Calculated properties

[HSE06] tetragonal Sn3RhLa (space group I4mm, #107): density of states within about 0.4 eV of the Fermi level = 0.296 states/eV per atom
[HSE06] Pd5AuIn3 (space group P63/mcm): density of states within about 0.4 eV of the Fermi level = 0.291 states/eV per atom
[SCAN+rVV10] Cu3Au-type Cu3Pd: density of states within about 0.4 eV of the Fermi level = 0.369 states/eV per atom
[r²SCAN+SOC] triclinic Cu4Ta5Ge4 (space group P-1, #2), Nb incorporated on the Ta sublattice (Nb_Ta) (11-fold site), 1 in 10: density of states within about 0.4 eV of the Fermi level = 0.279 states/eV per atom
[r²SCAN] RuAl12 (space group Im-3): density of states within about 0.4 eV of the Fermi level = 0.262 states/eV per atom
[HISS] cubic Bi3Yb4 (space group I-43d, #220): density of states within about 0.4 eV of the Fermi level = 0.527 states/eV per atom
[r²SCAN-L] L12-ordered CuAu3: density of states within about 0.4 eV of the Fermi level = 0.287 states/eV per atom
[vdW-DF3-opt2] Ti2Ag (space group I4/mmm): density of states within about 0.4 eV of the Fermi level = 0.850 states/eV per atom
[PBEsol] orthorhombic CuSeO4 (space group Pnma, #62): density of states within about 0.4 eV of the Fermi level = 0.271 states/eV per atom, spin polarisation near the Fermi level = -45.22 %, largest spin moment on one atom = 0.636 μB [experimental value: ordered moment = 0.9 μB (for Cu, give or take 0.1, at 7.2 K, by neutron diffraction, on a powder)]
[r²SCAN] orthorhombic Ga6Fe6Hf (space group Immm, #71), neutral Ga vacancy (V_Ga) (site 2 of 3), 26-atom cell: density of states within about 0.4 eV of the Fermi level = 0.527 states/eV per atom, spin polarisation near the Fermi level = -7.44 %, net spin moment of the cell = 27.44 μB, largest spin moment on one atom = 2.594 μB
[EV93] Hf2Ti3Ge4 (space group P21/c): density of states within about 0.4 eV of the Fermi level = 0.599 states/eV per atom
[optB88-vdW] GaTi2C MAX phase, Si incorporated on the C sublattice (Si_C), 25% Si: density of states within about 0.4 eV of the Fermi level = 0.574 states/eV per atom